Hf₂TiIrO₈, (010)-oriented film, ~10 Å thick ({110} of the parent tetragonal lattice) by DFT (r2SCAN) => theoretical bandgap energy 0.00 eV
Rb2YScS4 [P-3m1], (11-20) surface, 5.9 Å film by DFT-LDA => theoretical bandgap energy 1.43 eV
cubic HfNiPdSn [F4̄3m] by HISS => theoretical bandgap energy 0.00 eV
tetragonal LaCu₂Zn₄(1 0 1) surface [I4/mmm], t_film = 4.0 Å by r²SCAN+D3(BJ)+SOC => theoretical bandgap energy 0.00 eV
orthorhombic lanthanum monogermanide (LaGe) [Cmcm], (1 0 0) slab, t_film = 6.8 Å by DFT (PBEsol) => theoretical bandgap energy 0.00 eV [measured: bulk LaGe (Pnma): band gap 0 eV (a metal, no gap)]
MgBe2P2 [P-3m1], (10-11) surface, 14.0 Å film by DFT-LDA => theoretical bandgap energy 1.07 eV
trigonal La₆Co₂Pd(112̄0) surface [P3̄1m], t_film = 10.4 Å by hybrid DFT (HSE06) => theoretical bandgap energy 0.00 eV
orthorhombic TaPtTe₅ [Cmcm] by r²SCAN+D3(BJ) => theoretical bandgap energy 0.00 eV
rhombohedral Ir₃Pt(112̄0) surface [R3̄m], t_film = 6.8 Å by hybrid DFT (HSE06) => theoretical bandgap energy 0.00 eV
Sr7Ca3 [P-1], (001) surface, 10.2 Å film by hybrid DFT (HSE06) => theoretical bandgap energy 0.00 eV
cubic BaCuAs(0 0 1) surface [P2₁3], t_film = 9.9 Å by HSEsol => theoretical bandgap energy 1.44 eV
orthorhombic strontium orthosilicate (Sr₂SiO₄) [Fddd] by DD-r²SCANH => theoretical bandgap energy 7.33 eV